DFT results

Experiment gives unstrained SiC (4H, P63mc) a hole mass of 1 m_e (300 K). With DFT (PBE), we obtain for 4H-SiC [P63mc] (-2.4% biaxial strain in the (0001) plane, other dimensions held) a harmonic average of the effective mass of holes over crystal directions of 0.734 m_0, an energy difference ΔE with respect to the unstrained lattice of 25.10 meV per atom and an average in-plane normal stress (+ tensile, − compressive) of -15.80 GPa. With DFT (PBEsol), we obtain for InGa5P6 [P3m1] (remark: without LO-TO splitting) a highest optical phonon frequency at Γ of 384 1/cm. Calculations on Li$_{2}$AgNbO$_{4}$ [P-6m2, hexagonal] with DFT (PBEsol) yield a ΔE$_{f}$ of -1.65 eV atom⁻¹. Measurements on NaI (Fm-3m) find an optical gap of 5.6 eV (lowest absorption peak). With HSE06@PBE, we obtain for NaI [Fm-3m] a calculated smallest valence-to-conduction band gap at the same k-point of 4.639 eV.